anti-post-perovskite V3PN: calculated and measured properties

Band gap: calculated: vdW-DF3-opt1 0.00 eV; r2SCAN+rVV10 0.00 eV; PBEsol+DMFT 0.00 eV; DFT-PBEsol 0.00 eV; DFT-PBE 0.00 eV; DFT-r2SCAN 0.00 eV; DFT-HSE06 0.00 eV; HISS 0.00 eV | lab: 0 eV (filled Re3B type, a metal, no gap)
Debye temperature: calculated: DFT-r2SCAN 671 K | lab: 489 K (polycrystal, calorimetric, T^3 term of low-temperature heat capacity)
Resistivity at 300 K: calculated: DFT-PBEsol 70.75 μΩ cm | lab: 340 μΩ cm (polycrystal, 300 K, DC four-probe)